Simulation summary

paramontroseite VO2 (Pnma), +2.4% biaxial strain in the (010) plane by r2SCAN+rVV10 -> cell volume per atom 10.8 Å³/atom [observed: unstrained VO2 (Pnma): volume = 11.21 Å³/atom (diffraction)]
In2Al2N3Sb (Cm) by DFT-PBEsol -> cell volume per atom 17.0 Å³/atom
Cu3PS4 (Pmn21), -0.5% biaxial strain in the (010) plane by DFT-r2SCAN -> cell volume per atom 17.0 Å³/atom [observed: unstrained Cu3PS4 (Pmn21): volume = 17.52 Å³/atom (diffraction)]
MgSn2 (C2/m) by DFT-PBEsol -> cell volume per atom 24.7 Å³/atom